At the MACE-MPA-0 (machine-learned potential) level, WTa<sub>5</sub>C<sub>6</sub> (No. 12) shows a V/N of 11.1 Å3/atom.
According to PET-OMat-S (machine-learned potential), AlZn<sub>3</sub>Ba<sub>4</sub> (No. 25) has a V/N of 36.1 Å3/atom.
According to r2SCAN, Hg<sub>3</sub>BeTe<sub>3</sub>S (No. 6) has a V/N of 29.7 Å3/atom.
At the r2SCAN level, Au6Ag2Ge (Cmmm) shows a V/N of 17.9 Å3/atom.
According to r²SCAN+rVV10, CuScSrTe<sub>3</sub> (No. 63) has a V/N of 27.5 Å3/atom.
At the rev-vdW-DF2 level, α-MgCl2 (R-3m) shows a V/N of 22.4 Å3/atom. As measured, MgCl2 (R-3m) has a volume of 21.88 Å³/atom (diffraction).
At the LAK level, CsHg2TlSe4 (I222) shows a V/N of 36.8 Å3/atom.
At the PET-OMat-S (machine-learned potential) level, GaZnAg (No. 156) shows a V/N of 17.0 Å3/atom.
At the r2SCAN level, Cd4SeTeS2 (Amm2) shows a V/N of 28.6 Å3/atom.
According to HSE06, Cd2HgS2Te (Imm2) has a V/N of 28.5 Å3/atom.
According to PBEsol, GeSiO<sub>4</sub> (No. 7) has a V/N of 15.5 Å3/atom.
According to PET-OMat-S (machine-learned potential), B2 ScAg (Pm-3m) has a V/N of 20.3 Å3/atom. As measured, it has a volume of 19.86 Å³/atom (diffraction).
At the r2SCAN level, TaHfZr<sub>2</sub>C<sub>2</sub>N<sub>2</sub> (No. 12) shows a V/N of 12.0 Å3/atom.
At the MACE-MPA-0 (machine-learned potential) level, PbSnSc<sub>6</sub>S (No. 156) shows a V/N of 22.6 Å3/atom.
According to PBEsol, Cu<sub>2</sub>NiMn (No. 139) has a V/N of 11.4 Å3/atom.
According to PBEsol, Pd<sub>4</sub>Ni<sub>2</sub>TiSc (No. 115) has a V/N of 13.9 Å3/atom.
According to OFR2, Pb2UCoO6 (Fm-3m) (remark: doubtful) has a V/N of 12.9 Å3/atom.
At the PBEsol level, FeSeS (No. 10) shows a V/N of 14.6 Å3/atom.
According to PBEsol, barium cuprate (BaCuO<sub>2</sub>) (No. 123) has a V/N of 14.7 Å3/atom.
According to PBEsol, In3Ga3P2SbAs3 (P1) has a V/N of 25.4 Å3/atom.
According to r²SCAN+rVV10, NbRbCl<sub>6</sub> (No. 166) has a V/N of 27.8 Å3/atom.
According to PBEsol, rubidium nickel tribromide (RbNiBr<sub>3</sub>) (No. 194) (remark: not the ground state) has a V/N of 27.9 Å3/atom. Experimentally, it has a volume of 28.40 Å³/atom (diffraction).
At the r2SCAN level, ZnHg3Ge2Te8 (C2) shows a V/N of 32.8 Å3/atom.
At the rev-vdW-DF2 level, WTa<sub>2</sub>Te<sub>6</sub> (No. 12) shows a V/N of 26.2 Å3/atom.
According to PBEsol, BiAcKCsTe<sub>4</sub> (No. 10) has a V/N of 41.0 Å3/atom.
According to r2SCAN, AgMoCaSrO<sub>6</sub> (No. 8) has a V/N of 13.4 Å3/atom.
According to r²SCAN+D3(BJ), Mo<sub>4</sub>WSe<sub>10</sub> (No. 8) has a V/N of 20.5 Å3/atom.
According to PBEsol, GaIn<sub>3</sub>As<sub>4</sub> (No. 38) has a V/N of 28.3 Å3/atom.
At the r2SCAN level, Zn<sub>2</sub>MgSrSi<sub>2</sub> (No. 164) shows a V/N of 20.1 Å3/atom.
At the LDA level, Ni<sub>4</sub>PtZr (No. 216) shows a V/N of 12.2 Å3/atom.
According to r2SCAN, Pd<sub>2</sub>Pt<sub>2</sub>SiGe (No. 99) has a V/N of 15.5 Å3/atom.
At the PBEsol level, AlIn<sub>4</sub>PAs<sub>4</sub> (No. 119) shows a V/N of 26.4 Å3/atom.